Computed values

Within r2SCAN meta-GGA, Mg<sub>4</sub>TaPt<sub>5</sub> (P4/mmm, tetragonal) is found to have a cell volume per atom of 15.6 A^3/atom. Within r2SCAN meta-GGA, Na<sub>2</sub>CdSi<sub>2</sub>O<sub>6</sub> (Pmn2<sub>1</sub>, orthorhombic) is found to have an a-axis hole effective mass of 2.2 m_0, a hole effective mass along the c axis of 9.3 m_0 and a hole effective mass along b of 31 m_0. Within r²SCAN+U, AgCrOF<sub>4</sub> (P-1, triclinic) is found to have an average QTAIM atomic volume of Ag of 16.1 Å3, an average QTAIM atomic volume of Cr of 6.6 Å3, an average QTAIM atomic volume of O of 13.3 Å3 and an average QTAIM atomic volume of F of 13.4 Å3. SrIr<sub>4</sub>Ge<sub>6</sub> (I-42m, tetragonal) was studied in r2SCAN meta-GGA, where its reflectivity (450 nm) equals 48 %, its reflectivity (550 nm) equals 46 %, its reflectivity (633 nm) equals 44 % and its reflectivity (650 nm) equals 43 %. AgGa<sub>2</sub>Al<sub>3</sub> (C2/m, monoclinic) was studied in r2SCAN meta-GGA, where its C<sub>abs</sub>/V of a small sphere in water (400–700 nm) equals 4.5 μm²/μm³ and its C<sub>abs</sub>/V of a small sphere in water (700–1350 nm) equals 1.3 μm²/μm³. Within r2SCAN meta-GGA, Ca<sub>3</sub>Cu<sub>9</sub>Al<sub>2</sub> (Immm, orthorhombic) is found to have a real part of the dielectric function at 633 nm of -9.6 and an imaginary dielectric function ε<sub>2</sub>(633 nm) of 9.0. Within r2SCAN meta-GGA, ordered SrMg<sub>0.5</sub>Zn<sub>3.5</sub> (P-4m2, tetragonal) is found to have an energy width ΔE of the hyperbolic window of 0.00 eV and a mean imaginary part of the interband dielectric function from 800 to 2500 nm of 31. Within r²SCAN+U+rVV10, Rb<sub>3</sub>Fe<sub>2</sub>Cl<sub>9</sub> (P-3m1, trigonal) is found to have a maximum integrated spin magnetization within an atomic sphere of 3.97 μB. Tm<sub>2</sub>Au<sub>2</sub>In (P4/mbm, tetragonal) was studied in r2SCAN meta-GGA, where its cell volume per atom equals 22.4 A^3/atom. Sr2Pt7ZnP3 (I-4m2) was studied in r2SCAN meta-GGA, where its average QTAIM atomic volume of Sr equals 15.8 Å3, its average QTAIM atomic volume of Pt equals 19.8 Å3, its average QTAIM atomic volume of Zn equals 10.6 Å3 and its average QTAIM atomic volume of P equals 15.0 Å3. Within r2SCAN meta-GGA, Zr10MnSb5 (I422) is found to have a size of the spin moment per manganese atom with spin-orbit interaction included of 3.62 μB. Within r²SCAN+rVV10, Mn2TaTe6 (C2/m) is found to have an average QTAIM atomic volume of Mn of 12.5 Å3, an average QTAIM atomic volume of Ta of 15.7 Å3 and an average QTAIM atomic volume of Te of 34.1 Å3. In<sub>2</sub>CrF<sub>4</sub> (P2/m, monoclinic) was studied in r2SCAN meta-GGA, where its mean atomic spin moment of chromium including its induced spin density equals 3.89 μB. Within r2SCAN meta-GGA, ZnV<sub>2</sub>O<sub>6</sub> (P-31m, trigonal) is found to have a bulk modulus of 165 GPa. As measured, ZnV2O6 (monoclinic ambient phase, C2/m) has a bulk modulus of 129 GPa (300 K, high-pressure synchrotron powder XRD). Sr<sub>2</sub>SnGe<sub>2</sub> (Cmmm, orthorhombic) was studied in r2SCAN meta-GGA, where its average Bader charge of Sr equals 1.35 e, its average Bader charge of Sn equals -0.90 e and its average Bader charge of Ge equals -0.89 e. Ni<sub>2</sub>PtAl<sub>3</sub> (P4/mmm, tetragonal) was studied in r2SCAN meta-GGA, where its CIELAB lightness equals 69, its CIELAB a* equals 2, its b* coordinate in CIELAB colour space equals -9 and its C*<sub>ab</sub> equals 9. Within r2SCAN meta-GGA, K<sub>2</sub>TlCu<sub>3</sub>F<sub>12</sub> (C2/m, monoclinic) is found to have a net magnetization of 0.00 μB/atom. Within r²SCAN+U, SrLaMnSbO<sub>6</sub> (Pc, monoclinic) is found to have a mean atomic spin moment of manganese including its induced spin density of 5 μB. Ba<sub>2</sub>RhPdIn<sub>4</sub> (Amm2, orthorhombic) was studied in r2SCAN meta-GGA, where its energy width ΔE of the hyperbolic window equals 0.00 eV and its mean imaginary part of the interband dielectric function from 800 to 2500 nm equals 31. NaCd<sub>2</sub>CrF<sub>8</sub> (Cmmm, orthorhombic) was studied in r²SCAN+U, where its E<sub>f</sub> equals -2.76 eV/atom. La2NiCu3As4 (P-4m2) was studied in r2SCAN meta-GGA, where its E<sub>f</sub> equals -0.77 eV/atom. TaPd<sub>2</sub>Cu (Pmmn, orthorhombic) was studied in r2SCAN meta-GGA, where its electric field gradient V<sub>zz</sub> at Ta equals 7.60 ×10²¹ V/m², its quadrupole asymmetry parameter for tantalum equals 0.51, its magnitude of the Ta quadrupole coupling constant equals 582 MHz, its highest ν<sub>NQR</sub>(Ta) equals 121 MHz, its electric field gradient V<sub>zz</sub> at Pd equals 2.33 ×10²¹ V/m² and its quadrupole asymmetry parameter for palladium equals 0.42. Within r2SCAN meta-GGA, BaRhAsF (P4/nmm) is found to have an electric field gradient V<sub>zz</sub> at As of -3.53 ×10²¹ V/m², a quadrupole asymmetry parameter for arsenic of 0.00, a magnitude of the As quadrupole coupling constant of 26.5 MHz, a highest ν<sub>NQR</sub>(As) of 13.3 MHz, an electric field gradient V<sub>zz</sub> at F of 1.34 ×10²¹ V/m² and a quadrupole asymmetry parameter for fluorine of 0.00. Within r²SCAN+rVV10, Cs<sub>2</sub>Yb<sub>2</sub>SbP (P4mm, tetragonal) is found to have a nearest-neighbour Yb–P distance of 2.86 Å, a nearest-neighbour Yb–Sb distance of 3.11 Å, a nearest-neighbour Cs–Sb distance of 3.78 Å and a nearest-neighbour Cs–P distance of 3.87 Å.